Simulation summary

Formula; Symmetry; System; Method; Remark; Result; measured
tetragonal Hf2RhAu3 intermetallic; P4mm, No. 99; -1% [110] uniaxial strain; DFT-PBEsol; -; "density of electronic states g(E) within roughly 0.2 eV on either side of the Fermi level 0.461 states/eV per atom; ΔE vs. the undeformed cell 1.543 meV atom⁻¹; tension-positive uniaxial stress -2.773 GPa"; -
cubic ScAg5 intermetallic; F-43m, No. 216; -; DFT-r2SCAN; without LO-TO splitting; maximum zone-center phonon frequency (no LO-TO splitting) 275 cm-1; -
tetragonal Ti5HfC3N3; P4mm, No. 99; -; DFT-HSE06; -; E_f -1.41 eV per atom; -
trigonal cesium zirconium chloride Cs2ZrCl6; P-3m1, No. 164; +1.5% [1-100] uniaxial strain; HSE12+SOC; -; minimum optical phonon frequency ω_min at the Γ point (imaginary modes negative) 34.84 cm-1; -
MgTiN2; R-3m; +3% biaxial strain in the (0001) plane; MGGAC; -; calculated E_g^dir 1.938 eV; -
Cs2PdSe2; Immm; -; DFT-PBEsol; doubtful; static dielectric constant 10.3; -
orthorhombic ordered CsNa0.5Li0.5Te0.25Se0.75; Fmm2, No. 42; at 1.5 gigapascals; DFT-r2SCAN; -; minimum optical phonon frequency ω_min at the Γ point (imaginary modes negative) 46.39 cm-1; -
rhombohedral Al4CdP4Se; R3m, No. 160; -; optB86b-vdW; -; electron effective mass m* 0.36 m₀; -
dhcp Pd; P63/mmc; +1.6% uniaxial strain along [11-20]; HSE12s; -; volume 14.8 Å^3/atom; unstrained Pd (Fm-3m): volume = 14.75 Å³/atom (diffraction)
tetragonal La5YAu4Li2 intermetallic; I4mm, No. 107; -; MACE-MPA-0 (machine-learned potential); without LO-TO splitting; maximum zone-center phonon frequency (no LO-TO splitting) 265 cm-1; -
cubic ordered Ta0.5Nb0.5Cr2; F-43m, No. 216; -; DFT-r2SCAN; -; volume 13.7 Å^3/atom; -
hexagonal Al3NiCuIrZr3; P-6, No. 174; -; TPSS; -; density of electronic states g(E) within roughly 0.2 eV on either side of the Fermi level 0.347 states/eV per atom; -
monoclinic potassium lead hafnium telluride K2PbHfTe4; P2/m, No. 10; at 2 gigapascals; DFT-r2SCAN; -; volume 33.3 Å^3/atom; -
hexagonal Mg2Ga intermetallic; P63/mmc, No. 194; -; TM; -; calculated energy gap 0.00 eV; -
tetragonal potassium magnesium thallium fluoride KMgTlF4; I4mm, No. 107; -; DFT-PBEsol; -; static dielectric constant 14.1; -
trigonal lithium iodide LiI; P-3m1, No. 164; -1% [1-100] uniaxial strain; rVV10; -; minimum optical phonon frequency ω_min at the Γ point (imaginary modes negative) 45.19 cm-1; -